First-principles data

Calculations on GaIrSr2 (No. 160) with GAM yield a mean atomic volume of 33 Å³/atom. Calculations on Ga4Te3SSe2 (No. 8) with r²SCAN yield a mean atomic volume of 32 Å³/atom. Calculations on Al6AuCa (No. 123) with GGA-PBEsol yield a mean atomic volume of 20 Å³/atom. Calculations on AlWSe4 (No. 65) with GGA-PBEsol yield a mean atomic volume of 22 Å³/atom. Calculations on RuMoVTi (No. 216) with MACE-MPA-0 (machine-learned potential) yield a mean atomic volume of 15 Å³/atom. With DFT-LDA, we obtain for PbNa2K2O4 (No. 12) a mean atomic volume of 16 Å³/atom. With r²SCAN, we obtain for HfCaNa2Te4 (No. 10) (under biaxial strain of -1.6% in the (001) plane) a mean atomic volume of 30 Å³/atom. With r²SCAN, we obtain for HfCdCu2Se2Te2 (No. 42) a mean atomic volume of 27 Å³/atom. Calculations on ditungsten boride (W2B) (No. 140) (ε_[100] = +1.5%, uniaxial) with SCAN+rVV10 yield a mean atomic volume of 12 Å³/atom. Experiment gives unstrained W2B (I4/mcm) a volume of 12.26 Å³/atom (diffraction). With GGA-PBEsol, we obtain for rock-salt gallium(III) nitride (No. 225) a mean atomic volume of 9 Å³/atom. Measurements on GaN (P63mc) find a volume of 11.52 Å³/atom (diffraction). With BEEF-vdW, we obtain for ordered MoGe0.5Si1.5 (No. 99) a mean atomic volume of 14 Å³/atom. Calculations on HgGa2S2Se2 (C2) (at 2 GPa) with PET-OMat-S (machine-learned potential) yield a mean atomic volume of 24 Å³/atom. Calculations on VTiC (No. 31) with DFT-LDA yield a mean atomic volume of 12 Å³/atom. With PBEsol+U, we obtain for SnNiF6 (No. 148) (at p = 10 GPa) a mean atomic volume of 11 Å³/atom. When SnNiF6 (R-3) at ambient pressure is measured, the volume is 13.18 Å³/atom (diffraction). With SevenNet-l3i5 (machine-learned potential), we obtain for HfLu2N3 (No. 164) a mean atomic volume of 13 Å³/atom. With rVV10, we obtain for MnCaBr5Cl (No. 1) a mean atomic volume of 29 Å³/atom. Calculations on IrRu2 (No. 194) with GGA-PBEsol yield a mean atomic volume of 14 Å³/atom. With DFT-LDA, we obtain for InSbGeTe4 (No. 160) a mean atomic volume of 29 Å³/atom. Calculations on RuNb3 (No. 12) with DFT-LDA yield a mean atomic volume of 16 Å³/atom. With r²SCAN, we obtain for Cd2MgSe3 (No. 36) a mean atomic volume of 28 Å³/atom. Calculations on YZn2 (No. 191) with DFT-LDA yield a mean atomic volume of 19 Å³/atom. Calculations on YRhPtPd (Pmmm) with HSE yield a mean atomic volume of 17 Å³/atom. Calculations on Cd4Ba4SiGe3 (No. 107) with SevenNet-0 (machine-learned potential) yield a mean atomic volume of 30 Å³/atom. Calculations on In3SbSe2 (No. 139) (ε_[110] = +0.8%, uniaxial) with MACE-MPA-0 (machine-learned potential) yield a mean atomic volume of 27 Å³/atom.